DFT results

Compound & Space group & Case & Theory & Result & experimental value \\
\hline
NaInCl3 & R3 & - & HSE06 hybrid DFT & calculated bandgap energy 3.44 eV & - \\
Sc2S & R-3m & - & r2SCAN meta-GGA & enthalpy of formation -1.37 eV per atom & - \\
HfNb$_3$C$_4$ & Cmmm & - & r2SCAN meta-GGA & rigidity modulus 211 GPa; elastic modulus (E) 512 GPa & - \\
Zr$_4$TlC$_2$ & Cmcm & (011) face & r2SCAN meta-GGA & surface energy σ 1.82 J m-2 & - \\
1T-PtSe$_2$ & - & - & HSE06+D3 & atomic volume 19.0 A^3/atom & volume 20.18 Å³/atom (diffraction) \\
Y$_2$Zn$_{15}$Ga$_2$ & R-3m & (12-32) face & r2SCAN meta-GGA & surface energy σ 1.16 J m-2 & - \\
Au$_3$Cd & Pm-3m & - & r2SCAN meta-GGA & ρ$_{calc}$ 16.17 g/cm³; formation energy with respect to competing phases -4 meV/atom; DOS(E$_F$) 0.29 per eV per atom & - \\
Cs$_6$Hg$_4$Cd & P6$_3$mc & - & r²SCAN+rVV10 & ρ$_{calc}$ 5.08 g/cm³; formation energy with respect to competing phases 26 meV/atom; cohesive energy 0.98 eV per atom; DOS(E$_F$) 0.53 per eV per atom & - \\